Computed values

Pt3NiSi4 in No. 36 by PBE => computed energy gap 0.00 eV
ordered Hf0.5Zr0.5O2 in No. 14 by HSE06@PBE => computed energy gap 5.69 eV
HfZr2Ta3N6 in No. 189 by PBE => computed energy gap 0.00 eV
titanium (111) surface in No. 225, 9.5 Å thick film by revPBE => computed energy gap 0.00 eV; vs experiment: bulk Ti (hexagonal): band gap 0 eV (a metal, no gap)
ordered Zn0.5Cd0.5Te in No. 115 by PBE+D3 => computed energy gap 0.89 eV
Ga2AlNP2 in Imm2, (100) surface, 7.2 Å film by PW91 => computed energy gap 0.48 eV
bismuth telluride in No. 166, free-standing 2D crystal, 2-layer-thick film by HSE06@PBE => computed energy gap 0.84 eV; vs experiment: Bi2Te3 (rhombohedral tetradymite, R-3m): band gap 0.14 eV (film, 10 layers, 300 K, ARPES)
La4ZrSi2O12 in No. 148 by r2SCAN => computed energy gap 4.37 eV
Al2CS (11-20) surface in No. 156, 3.4 Å thick film by HSE06@PBE => computed energy gap 2.73 eV
monoclinic ZrO2 in P21/c by HSE06@PBE => computed energy gap 5.64 eV; vs experiment: band gap 5.5 eV
HfGe3O8 in No. 10 by HSE06@PBE => computed energy gap 3.37 eV
ordered InP0.6Sb0.4 (100) surface in No. 119, 6.5 Å thick film by PBE+D3 (remark: doubtful: the gap is so narrow that the bands may be crossed or inverted) => computed energy gap 0.08 eV
Hf2ZrSe6 in C2/m, sheet, 2 layers by r2SCAN+D3(BJ)-ATM => computed energy gap 0.66 eV
bcc Fe in Im-3m, (001) surface, 18.4 Å film by LDA (VWN) => computed energy gap 0.00 eV; vs experiment: bulk Fe (Im-3m): band gap 0 eV (a metal, no gap)
fergusonite LaNbO4 in C2/c, (010) surface, 11.4 Å film by PBE => computed energy gap 3.58 eV; vs experiment: bulk LaNbO4 (monoclinic fergusonite, C2/c): band gap 4.35 eV (powder, UV-vis diffuse reflectance)
SrNbO3 in No. 127 by SCAN => computed energy gap 0.00 eV